Calculated properties

Within MACE-MPA-0 (machine-learned potential), TiCo in P-6m2 is found to have a formation energy of -0.06 eV per atom. When TiCo (Pm-3m) is measured, the formation enthalpy is -82.6 kJ/mol (298 K, direct synthesis calorimetry).
Within DFT-LDA, ZrCo6Si2Ge4 in P-6m2 is found to have a formation energy of -0.55 eV per atom.
Within PET-MAD-S 1.6 (machine-learned potential), GeSiCSn in Pmm2 is found to have a formation energy of 0.45 eV per atom.
Within rev-vdW-DF2, 1T-CrTe2 in P-3m1 is found to have a formation energy of -0.15 eV per atom.
Within rev-vdW-DF2, SCl₆ in Im-3m is found to have a formation energy of -0.09 eV per atom.
SnTiFe₂H₂ in Amm2 was studied in MACE-MPA-0 (machine-learned potential), where its formation energy equals 0.03 eV per atom.
Fe₄CuNi₂ in R-3m was studied in AM05 (remark: doubtful: it includes the strain energy of another functional's geometry), where its formation energy equals 0.16 eV per atom.
ordered Mo₀.₅W₀.₅FeGa₂Ge₂ in I-42m was studied in DFT (PBE) (remark: doubtful: it includes the strain energy of another functional's geometry), where its formation energy equals 0.04 eV per atom.
ordered Zr₀.₁₂₅Ti₀.₈₇₅Si in Pmmm was studied in DFT (PBEsol), where its formation energy equals -0.61 eV per atom.
Fe7Ni in C2/m was studied in DFT (PBEsol) (remark: doubtful: it includes the strain energy of another functional's geometry), where its formation energy equals 0.05 eV per atom.
Within r2SCAN+D3(BJ), LuS in P6₃mc is found to have a formation energy of -1.66 eV per atom. When LuS (Fm-3m) is measured, the formation enthalpy is -416.6 kJ/mol (powder, 298 K, Knudsen effusion mass spectrometry with Gibbs-Duhem integration).
Within DFT (PBE), IrAg₃ in Pnnm is found to have a formation energy of 0.29 eV per atom.
Within DFT (PBEsol), V₃Se₄ in C2/m (FM ordering) is found to have a formation energy of -0.78 eV per atom.
Cd₇S₄Se₃ in R3m was studied in DFT (PBEsol), where its formation energy equals -0.59 eV per atom.
Within SevenNet-l3i5+D3(BJ) (machine-learned potential), HfO₂ in P6₂22 is found to have a formation energy of -3.22 eV per atom. Measurements on HfO2 (monoclinic, P21/c) find a formation enthalpy of -1144.7 kJ/mol (298 K).
RbYTe₂ in P6₃/mmc was studied in DFT (PBEsol), where its formation energy equals -1.39 eV per atom.
Within DFT (r2SCAN), ZrS2 in Fm-3m is found to have a formation energy of -1.53 eV per atom. Experimentally, ZrS2 (P-3m1) has a formation enthalpy of -138 kcal/mol (298 K).
Within DFT (PBEsol), ThSn₂O₆ in P-31m is found to have a formation energy of -2.40 eV per atom.
Within rev-vdW-DF2, Li₂AgPb in F-43m is found to have a formation energy of -0.24 eV per atom.
Ba₂Co₄Ge₅ in Cmcm was studied in DFT (PBE), where its formation energy equals -0.39 eV per atom.
Within DFT (PBEsol), Ni2Sn in P63/mmc is found to have a formation energy of -0.21 eV per atom.
Within PBE+D3(BJ), ordered BiSbSe₁.₅S₀.₅Te in R3m is found to have a formation energy of -0.25 eV per atom.
Ag₄OI₂ in I4/mmm was studied in DFT (PBE) (remark: doubtful: it includes the strain energy of another functional's geometry), where its formation energy equals -0.10 eV per atom.
AlSb in Immm was studied in PET-OMAD-S (machine-learned potential), where its formation energy equals 0.05 eV per atom. Experimentally, AlSb (F-43m) has a formation enthalpy of -50.4 kJ/mol (298 K, tabulated standard enthalpy).
ZrSi₄C₅ in I-4 was studied in SevenNet-l3i5 (machine-learned potential), where its formation energy equals -0.19 eV per atom.
Within DFT (PBEsol), WMoNi₅Ir in Amm2 is found to have a formation energy of -0.13 eV per atom.
WTiO₄ in Pnc2 was studied in RPBE, where its formation energy equals -2.26 eV per atom.
Within DFT (PBEsol), NiSn₄ in Ccce is found to have a formation energy of -0.17 eV per atom.
K8SeS3 in Pm-3m was studied in DFT (PBE), where its formation energy equals -1.07 eV per atom.
Within DFT-LDA, Ag4ClI3 in P3m1 is found to have a formation energy of -0.46 eV per atom.
SnSi4Ge5 in R3m was studied in DFT (PBEsol), where its formation energy equals 0.05 eV per atom.
Within DFT (PBEsol), cubic Sr₂ZnMoO₆ is found to have a formation energy of -2.43 eV per atom.